First-principles data

Q: What does r²SCAN+rVV10 give for K4ZnAs2 [R-3m]?
A: The gap slope with pressure is 128 meV/GPa, the theoretical gap slope with log volume is -2.27 eV, the theoretical least direct gap slope with log volume is -2.43 eV and the hydrostatic bulk modulus is 17.7 GPa.

Q: What does r²SCAN+rVV10 give for BiSrNaBr6 [P-31c, no. 163]?
A: The field gradient Vzz (Br) is 21.2 ×10²¹ V/m², the field gradient's asymmetry (Br) is 0.58, the quadrupole coupling size (Br) is 158 MHz and the highest NQR line (Br) is 83.4 MHz.

Q: What does r²SCAN give for Ni12Li2P7 [P-6, no. 174]?
A: The states at the Fermi level per eV per atom of its element (Ni 3d) is 0.60 and the states at the Fermi level per eV per atom of its element (P 3p) is 0.41.

Task: estimate the r²SCAN result for Au2AmS4O16 [C2/m, no. 12].
Answer: site moments (Am) 5.59 μB

Q: What does r²SCAN give for Sn7Mn8La21C12 [Fm-3m, no. 225]?
A: The nearest neighbours (Mn–C) is 1.92 Å, the nearest neighbours (La–C) is 2.67 Å and the nearest neighbours (La–Sn) is 3.39 Å.

Task: estimate the r²SCAN+U result for Mn2BiO5 [Pbam, no. 55].
Answer: bulk modulus 145 GPa
As measured, Mn2BiO5 (Pbam) has a bulk modulus of 138 GPa (synchrotron powder XRD in diamond anvil cell).

Task: estimate the r²SCAN result for CoNi9Al2 [P-1].
Answer: nearest neighbours (Ni–Al) 2.43 Å, nearest neighbours (Ni–Ni) 2.43 Å and nearest neighbours (Co–Ni) 2.45 Å

Task: estimate the r²SCAN shifted to the HSE06 gap result for Zn2CdS3 [Cc, no. 9].
Answer: refractive index at long wavelengths 2.29, electronic permittivity 5.26, refractive index at 589 nm 2.40, birefringence at long wavelengths 0.011, birefringence at 589 nm 0.014 and Abbe number 14

Task: estimate the r²SCAN result for Al2Ni6Tm3 [Im-3m, no. 229].
Answer: elastic constant (C11) 175 GPa, elastic constant (C12) 86.5 GPa and elastic constant (C44) 78.6 GPa

Q: What does r²SCAN+U give for VCrMg6O8 [P4/mmm, no. 123]?
A: The elastic constant (C11) is 298 GPa, the elastic constant (C12) is 90.2 GPa, the elastic constant (C13) is 115 GPa, the elastic constant (C33) is 307 GPa, the elastic constant (C44) is 128 GPa and the elastic constant (C66) is 122 GPa.

Task: estimate the r²SCAN result for PdMgLaSi2 [I-4m2, no. 119].
Answer: elastic constant (C11) 164 GPa, elastic constant (C12) 64.8 GPa, elastic constant (C13) 62.9 GPa, elastic constant (C33) 176 GPa, elastic constant (C44) 79.7 GPa and elastic constant (C66) 61.7 GPa

Q: What does r²SCAN give for Sn2Sc6N [Fm-3m, no. 225]?
A: The net magnetic moment is 0.5 μB per atom.

Q: What does r²SCAN+U shifted to the HSE06 gap give for VFe3Li2O8 [R-3m, no. 166]?
A: The refractive index at long wavelengths is 2.37, the electronic permittivity is 5.64, the refractive index at 589 nm is 2.77, the birefringence at long wavelengths is 0.251, the birefringence at 589 nm is 0.561 and the onset of direct absorption at 1 per μm is 2.33 eV.

Q: What does r²SCAN give for ZnAg3Ba2 [Fmmm, no. 69]?
A: The permittivity at 633 nm (ε1) is -10 and the permittivity at 633 nm (ε2) is 12.

Task: estimate the r²SCAN result for Al8Mo2Si [C2/m, no. 12].
Answer: states at the Fermi level per eV per atom of its element (Mo 4d) 0.87, states at the Fermi level per eV per atom of its element (Al 3p) 0.18 and states at the Fermi level per eV per atom of its element (Si 3p) 0.086

Q: What does r²SCAN give for Ag6InGa12 [R-3m]?
A: The states at the Fermi level is 0.31 per eV per atom.